C₅H₅ClN₄ (space group Cmce, No. 64) / r2SCAN+rVV10 / cell volume per atom 10.9 Å³ per atom; vs measured: volume = 11.48 Å³/atom (298 K, diffraction)
Zr2FeIr3 (space group R-3m) / DFT-r2SCAN / cell volume per atom 16.3 Å³ per atom
Mg₁₄FeZn (space group P6̄m2, No. 187) / DFT-r2SCAN / cell volume per atom 20.9 Å³ per atom
Ba₂Ce(CO₃)₃F (space group P2₁/m, No. 11) / r2SCAN+U / cell volume per atom 13.5 Å³ per atom; vs measured: volume = 13.55 Å³/atom (diffraction)
Y₂Pt₃AgAl₄ (space group P4̄m2, No. 115) / DFT-r2SCAN / cell volume per atom 18.6 Å³ per atom
Na₂AlBr₅ (space group Cmcm, No. 63) / r2SCAN+rVV10 / cell volume per atom 29.9 Å³ per atom
MgAu3Zn2 (space group Cmmm) / DFT-r2SCAN / cell volume per atom 16.2 Å³ per atom
Pd₄Cu₃Sb (space group Pmma, No. 51) / DFT-r2SCAN / cell volume per atom 14.4 Å³ per atom
Y6IrS5 (space group C2/m) / DFT-r2SCAN / cell volume per atom 22.0 Å³ per atom
C₁₄H₁₈N₂O₅Zn (space group C2/c, No. 15) / r2SCAN+rVV10 / cell volume per atom 7.9 Å³ per atom
MnFe₅Ni₆ (space group Cmmm, No. 65) / DFT-r2SCAN / cell volume per atom 11.4 Å³ per atom
Yb₂S₃ (space group Pnma, No. 62) / DFT-r2SCAN / cell volume per atom 20.9 Å³ per atom; vs measured: Yb2S3 (R-3c): volume = 24.20 Å³/atom (diffraction)
Eu₆NbO₁₂ (space group R3̄, No. 148) / DFT-r2SCAN / cell volume per atom 14.2 Å³ per atom
YMgAu2 (space group P4/mmm) / DFT-r2SCAN / cell volume per atom 20.4 Å³ per atom
Sr3AgAl4 (space group Pmmn) / DFT-r2SCAN / cell volume per atom 28.8 Å³ per atom
MgRhPt₂ (space group P4/mmm, No. 123) / DFT-r2SCAN / cell volume per atom 14.8 Å³ per atom